DFT results

[PBEsol, of the electrons alone, at long wavelengths] MoTa2SnS6 (P6322): refractive index = 3.738, birefringence = 0.522
[G₀W₀@r2SCAN, with spin-orbit coupling where it matters, averaged at 300 K, over all directions] InZnMg3AsSe4 (R3m), start: r²SCAN, carriers: electrons: mean electron mass by G0W0 = 0.14 mₑ
[DFT-r2SCAN] Mg7Si2Bi2 (R-3m): shear modulus = 31 GPa, Young's modulus = 78 GPa
[r2SCAN, with independent particles] Mg8Ru5Os3B32 (Pmm2): film's extinction coefficient k at 248 nm = 2.03, film's refractive index n at 248 nm = 2.71
[DFT-r2SCAN] SiS2 (I213): highest vibration at Γ, without the longitudinal shift = 576 cm⁻¹, strongest Raman line between 120 and 400 cm⁻¹ = 367 cm⁻¹, scattering efficiency of the strongest Raman line between 120 and 400 cm⁻¹ = 430.4 10⁻⁹ per cm and steradian, share of the strongest Raman line between 120 and 400 cm⁻¹ in the spectrum's area = 33 %, scattering efficiency of all the Raman lines between 120 and 400 cm⁻¹, longitudinal ones aside = 847.1 10⁻⁹ per cm and steradian; vs experiment: SiS2 (bulk chain structure of edge-sharing tetrahedra, Ibam): highest zone-centre phonon = 630 cm⁻¹ (Raman)
[DFT-r2SCAN] Si26BC24N (Pm): shear modulus = 196 GPa, Young's modulus = 454 GPa
[DFT-PBEsol] (103)-oriented ReW surface (P4/nmm): work function = 4.74 eV
[DFT-r2SCAN] Cr3V3C (Fd-3m): net magnetic moment = 0.00 μB/atom
[DFT-r2SCAN] (010)-oriented CuKO surface (Cmcm): surface energy = 0.39 J/m2
[DFT-r2SCAN] ZnCdMg4SbAs3 (P3m1): formation energy = -0.52 eV/atom
[Boltzmann equation in PET-MAD, on a structure that the potential relaxed and DFT didn't] TiCu4TeSe3 (R3m), temperature: 300: share of the lattice thermal conductivity that is tunnelling between modes at 300 K by the Boltzmann equation in a learned potential = 7.30 %, share of the heat-carrying phonons' scattering that is by four-phonon collisions at 300 K by the Boltzmann equation in a learned potential = 20.2 %, free path beyond which half of the heat is carried at 300 K by the Boltzmann equation in a learned potential = 48.3 nm, lattice thermal conductivity along a at 300 K by the Boltzmann equation in a learned potential = 1.58 W/(m K), lattice thermal conductivity along b at 300 K by the Boltzmann equation in a learned potential = 1.58 W/(m K), lattice thermal conductivity along c at 300 K by the Boltzmann equation in a learned potential = 1.28 W/(m K)
[DFT-HSE06] NbAgO3 (R3c): electronic permittivity = 5.29, lowest optical vibration at Γ = 70 cm⁻¹, highest vibration at Γ, with the longitudinal shift = 919 cm⁻¹
[Boltzmann equation in r2SCAN+rVV10] Mo2SiSe2S4 (P-3m1), temperature: 300: mean lattice thermal conductivity in r2SCAN (with dispersion forces for layers and chains) at 300 K = 37.1 W/(m K), lattice thermal conductivity in its worst direction at 300 K by the Boltzmann equation in r2SCAN = 1.06 W/(m K), ratio of the best direction's lattice thermal conductivity to the worst's at 300 K by the Boltzmann equation in r2SCAN = 51.99, mean width of the phonons, as a share of their frequency, at 300 K by the Boltzmann equation in r2SCAN = 0.40 %, share of the lattice thermal conductivity that is tunnelling between modes at 300 K by the Boltzmann equation in r2SCAN = 0.00 %
[r2SCAN+U] CrAlO3 (R3c), temperature: 300 (remark: without scattering by spins): lattice thermal conductivity in its best direction at 300 K by the Boltzmann equation in r2SCAN+U = 35.57 W/(m K), mean lattice thermal conductivity with one isotope of each element at 300 K by the Boltzmann equation in r2SCAN+U = 33.33 W/(m K), lattice thermal conductivity along a at 300 K by the Boltzmann equation in r2SCAN+U = 31.87 W/(m K), lattice thermal conductivity along b at 300 K by the Boltzmann equation in r2SCAN+U = 31.87 W/(m K), lattice thermal conductivity along c at 300 K by the Boltzmann equation in r2SCAN+U = 35.57 W/(m K)
[DFT-r2SCAN] In2Ca3O4 (P-3m1): formation energy = -2.38 eV/atom
[r2SCAN+rVV10] In5ZnN6 (P31m): theoretical band gap = 0.00 eV
[MPB, on r2SCAN+rVV10 with the gap of HSE06] SnGeO3 (R-3): least pitch of two waveguides at 633 nm = 948 nm
[DFT-r2SCAN] SnMg6O3 (P-3m1): volume = 14.5 Å³/atom
[r2SCAN+rVV10] Sr3Si4As (R-3m): density = 3.72 g/cm³, energy above competing phases = 100 meV/atom, cohesive energy = 4.10 eV/atom, states at Fermi level = 0.39 per eV per atom
[DFT-r2SCAN] Sc2NF2 (P-3m1): volume = 12.3 Å³/atom
[DFT-r2SCAN] IrInNa2S4 (R-3m): density = 5.21 g/cm³, energy above competing phases = 18 meV/atom, cohesive energy = 3.90 eV/atom
[DFT-r2SCAN] (100)-oriented Mn4ZnN5 surface (I4/m): surface energy = 1.14 J/m2
[r2SCAN+rVV10] Al2ZnBa3Si3 (P-62m): largest atomic moment = 0.04 μB, magnetisation = 0.02 T, size of the spin polarisation at Fermi level = 22 %
[DFT-PBEsol] (01-15)-oriented MoNb4Ti2Hf surface (R-3m): surface energy = 2.36 J/m2